Calculated properties

orthorhombic SrNiIn [Pnma] by MACE-MPA-0 (machine-learned potential) -> energy of formation -0.25 eV per atom
orthorhombic In₂Al₂PAs₃ [Cmm2], +3% biaxial strain in the (001) plane by HSE06 hybrid DFT -> theoretical band gap 1.58 eV
monoclinic Pb₃GeSe₄ [Pm], P1 order by r2SCAN+rVV10 -> density 7.015 g/cm³, mean distance to the nearest neighbour 2.698 Å, lattice constant a 7.036 Å, lattice constant b 4.039 Å, lattice constant c 8.730 Å, β of the conventional cell 105.4 °
MgWN2 [P63/mmc], +2% biaxial strain in the (0001) plane by HSE06 hybrid DFT -> lattice constant a 2.958 Å, lattice constant c 10.48 Å, density 9.883 g/cm³, mean distance to the nearest neighbour 2.143 Å, shortest distance from Mg to its first shell of neighbours 2.170 Å, longest distance from Mg to its first shell of neighbours 2.170 Å [experiment: unstrained MgWN2 (P63/mmc): a = 2.911, c = 10.586 Å (laboratory powder XRD)]
orthorhombic Cs₄Ge₂Cl₄IBr₃ [Amm2] by MGGAC -> hole mass (harmonic mean over directions) 0.311 m_e, median energy of the optical transitions 7.199 eV
rock-salt rubidium fluoride [Fm3̄m], -1% uniaxial strain along [001] by vdW-DF-C09 (remark: doubtful) -> hole mass (harmonic mean over directions) 2.507 m_e
Sr2CoGa2O6 [C2/m] by r2SCAN meta-GGA -> energy of formation -2.11 eV per atom
triclinic C₆H₉N₅Pd [P1̄], at 4 GPa by DD-r2SCANH -> theoretical smallest direct gap 5.817 eV
Mg2ZrNi4Ge [P4/mmm] by DFT (PBEsol) -> bulk modulus 132 GPa
monoclinic C₂₈H₁₄O₆ [P2₁/c], at 8 GPa by r2SCAN meta-GGA -> mean electron mass 1.57 electron masses
NbCo4Al3 [I4/mmm], -2% biaxial strain in the (001) plane by PBEsol+DMFT -> largest lasting moment of a d shell in the paramagnet 0.300 μB, largest instantaneous moment of a d shell 1.701 μB, mass enhancement of the quasiparticles 1.589
orthorhombic VRu [Imma] by DFT (PBEsol) -> volume 13.1 Å³ per atom [experiment: VRu (Pm-3m): volume = 13.50 Å³/atom (diffraction)]
IrAgS4 [P2/m] by DFT (PBEsol) -> bulk modulus 61 GPa
monoclinic hafnium dioxide by PET-MAD-S 1.6 (machine-learned potential) -> volume 11.6 Å³ per atom [experiment: volume = 11.53 Å³/atom (diffraction)]
trigonal NaIrS₂ [P3̄m1] by GW (G0W0@HSE06) -> theoretical band gap 2.40 eV
trigonal Li₂HfF₆ (lithium hexafluorohafnate) [P3̄1m], at 3 GPa by GW (G0W0@HSE06) -> theoretical smallest direct gap 12.72 eV
La2TiZnTa2O2 [P-4m2] by DFT (PBEsol) -> energy of formation -0.66 eV per atom
trigonal HfTaCN [P3m1] by DFT (PBEsol) -> volume 11.7 Å³ per atom
monoclinic Sn₃GeTe₄ [P2/c] by mTASK -> median energy of the optical transitions 1.893 eV
tetragonal LaCuSb₂O₇Cl [P4/mmm] by HSE06 hybrid DFT -> theoretical band gap 0.00 eV
Al5P4Sb [R3m] by r2SCAN meta-GGA -> theoretical smallest direct gap 1.118 eV
rhombohedral LaCdPTe [R3̄m] by HSE06 hybrid DFT -> theoretical smallest direct gap 1.015 eV
monoclinic Au₃Cu₄In₂ [C2/m] by vdW-DF3-opt2 -> volume 15.7 Å³ per atom
monoclinic BaSiTe₃ [C2/m] by HSE06 hybrid DFT -> theoretical band gap 1.68 eV
monoclinic SnGeO₄ [Cm] by r2SCAN meta-GGA -> density 5.690 g/cm³, mean distance to the nearest neighbour 1.865 Å, lattice constant a 12.22 Å, lattice constant b 3.845 Å, lattice constant c 6.606 Å, β of the conventional cell 106.3 °
AgBi [Pmma], on the lattice of CuBi by rev-vdW-DF2 -> mean distance to the nearest neighbour 2.751 Å, mean distance from the Ag site to its first shell of neighbours 2.938 Å
orthorhombic Cd₃STe₂ [Imm2], -3% biaxial strain in the (001) plane by r2SCAN meta-GGA -> volume 31.0 Å³ per atom
monoclinic SnGeSi₂O₈ [Pm] by r2SCAN meta-GGA -> energy of formation -2.29 eV per atom
orthorhombic Nb₅Co [Cmmm] by DFT (PBEsol) -> density of states within about 0.2 eV of the Fermi level 0.942 states/eV per atom
orthorhombic WIrO₄ [Cmmm], +1% biaxial strain in the (100) plane by LDA (VWN) -> density of states within about 0.2 eV of the Fermi level 0.298 states/eV per atom
rhombohedral FePd₅ [R32] by OFR2 -> density of states within about 0.2 eV of the Fermi level 0.808 states/eV per atom, spin polarisation near the Fermi level -51.28 %, largest spin moment on one atom 3.390 μB
rhombohedral RbIrF₆ (rubidium hexafluoroiridate(V)) [R3̄m] by SevenNet-0 (machine-learned potential) -> volume 17.4 Å³ per atom